tetragonal PdCd₂ in I4/mcm, no. 140, on the lattice of PdIn2 by GGA-PBEsol (remark: doubtful) => mean NN distance 2.753 angstrom
monoclinic YIn₂AlN₄ in Pm, no. 6 by GGA-PBEsol => bulk modulus B0 140 GPa
Nb5Fe in P4/mmm by TASK => magnetization M 0.1 μ_B/atom
Mg3ZnO4 in Pmmm by r²SCAN => distance from Mg to its farthest first-shell neighbor 2.110 angstrom
ScPdCu2Ni2 in Imm2 by SCAN+rVV10 => formation energy -0.4 eV/atom
orthorhombic CrB, +3.6% shear strain between [100] and [010] by r²SCAN => mean NN distance 1.953 angstrom, smallest first-neighbour distance of chromium 2.135 angstrom, distance from Cr to its farthest first-shell neighbor 2.259 angstrom
PbBiVO5 in P-1, -0.5% uniaxial strain along [001] by r²SCAN => b 7.124 angstrom, c-axis length 7.146 angstrom, calculated density 7.023 g cm⁻³, mean NN distance 1.897 angstrom, smallest first-neighbour distance of oxygen 1.691 angstrom, distance from O to its farthest first-shell neighbor 2.249 angstrom; vs experiment: PbBiVO5 (P-1): a = 5.609, b = 7.111, c = 7.298 Å (298 K, X-ray and neutron diffraction, on the paper's own axes)
HfThBr8 in I-4m2 by HSE => calculated density 5.737 g cm⁻³, mean NN distance 2.753 angstrom, a 8.701 angstrom, c-axis length 8.025 angstrom, mean distance between the Br site and its first-shell neighbors 2.978 angstrom
tetragonal Sr₂SH₂ in I4/mmm, no. 139 by N12 => minimum optical phonon frequency ω_min at the Γ point (imaginary modes negative) 94.82 cm-1
tetragonal CdZn₂STe₂ in I4̄m2, no. 119 by Stillinger-Weber (force field) => C44 31.22 GPa, νH 0.327, longitudinal wave velocity of the polycrystalline aggregate 4.191 km/s, transverse sound velocity vt of the polycrystalline aggregate 2.124 km/s, Debye temperature from elastic wave velocities 236.4 K
BaRhSbO6 in P312 by optPBE-vdW => minimum optical phonon frequency ω_min at the Γ point (imaginary modes negative) 89.05 cm-1
monoclinic PtAg₃ in C2/m, no. 12 by RPA@r²SCAN => formation energy 0.0 eV/atom
orthorhombic Mg₂La₃ScZr₂O₂ in Fmmm, no. 69 by r²SCAN => volume per atom 22 A^3/atom
TiMoC in Cm by GGA-PBEsol (remark: without LO-TO splitting) => highest Γ-point phonon frequency 724 cm-1
rhombohedral Bi₂Sc₂AlN₅ in R3m, no. 160 by BEEF-vdW => volume per atom 13 A^3/atom
monoclinic MgAg₂SnSSe₃ in Cm, no. 8 by r²SCAN => a 8.246 angstrom, b 8.343 angstrom, c-axis length 7.402 angstrom, calculated density 4.924 g cm⁻³, mean NN distance 2.507 angstrom, ∠(a, c) of the conventional cell 123.8 degrees